Simulation summary

Compound & Symmetry & System & Functional & Result & experiment \\
\hline
4H-SiC & P63mc & - & HSE06@PBE & theoretical bandgap 3.18 eV & band gap = 3.26 eV (4H polytype) \\
orthorhombic germanium monosulfide & - & - & rVV10 & theoretical largest energy gap near the Fermi level 1.341 eV; theoretical ε(lowest unoccupied) − ε(highest occupied) 1.341 eV & band gap = 1.8 eV (300 K) \\
Al4GaN5 & R-3m, #166 & neutral vacant N site (VN) (site 2 of 3), supercell size: 40 atoms & PBEsol & average outward displacement of the defect's nearest neighbors 0.011 Å; largest displacement of a host atom 0.032 Å & - \\
MoS4Sn & Pmmn, #59 & two-dimensional crystal, 1 ML & PBE+D3(BJ) & heat of formation -0.35 eV atom⁻¹ & - \\